Calculated properties

Pt5Ge in C2/m by r²SCAN (remark: doubtful: it includes the strain energy of another functional's geometry) => formation energy from the elements -0.13 eV/atom
Ni2CoTaO6 in R3 by r²SCAN => a-axis lattice constant 5.040 Å, lattice parameter c 13.93 Å, density ρ 7.372 g/cm^3, average nearest-neighbor distance 1.944 Å
HfZr$_3$Se$_{12}$ in Cm, no. 8, uniaxial strain ε = -3% along [010] by r2SCAN+D3(BJ) => calculated electronic band gap 0.33 eV
TiFe2Al in P4/mmm by r²SCAN (remark: without LO-TO splitting) => highest optical phonon frequency at Γ 330 cm-1
SbCl5 in P21/c, at 3 GPa by HSE06+D3(BJ) => calculated electronic band gap 2.93 eV
Ca$_2$PtO$_4$ in Cmmm, no. 65, at a pressure of 3 GPa by GGA-PBEsol => cell volume per atom 13.9 Å³/atom
MnIn in P4/mmm, no. 123 by MACE-MPA-0 (machine-learned potential) => bulk modulus B$_0$ 68 GPa
TaAu in Cmme, no. 67 by MACE-MPA-0 (machine-learned potential) => softest optical mode frequency at q = 0 (negative if unstable) 27.77 cm-1
Co$_6$CuAg in Pmm2, no. 25, at a pressure of 2.5 GPa by GGA-PBEsol => net spin moment 1.25 μ_B/atom
Ge3SiC4 in P-6m2, -2% uniaxial strain along [11-20] by rev-vdW-DF2 => cell volume per atom 15.0 Å³/atom
Au2Br4KRb5 in C2/m by PET-MAD-S 1.6 (machine-learned potential) => formation energy from the elements -1.46 eV/atom
MgHf$_2$C in R3m, no. 160 by r2SCAN+rVV10 => cell volume per atom 18.1 Å³/atom
orthorhombic BTO by r2SCAN+D3(BJ)-ATM (remark: without LO-TO splitting) => highest optical phonon frequency at Γ 539 cm-1; vs lab value: highest zone-centre phonon = 532 cm⁻¹ (Raman scattering)
ZrNiGe$_4$ in P4/mmm, no. 123 by LDA => calculated electronic band gap 0.00 eV
Pt$_2$CuZn in Cmmm, no. 65 by GGA-PBEsol => softest optical mode frequency at q = 0 (negative if unstable) 33.98 cm-1
sodium hexafluorotantalate in P4$_2$/mcm, no. 132 by r²SCAN => directionally averaged hole effective mass (harmonic mean) 4.545 m₀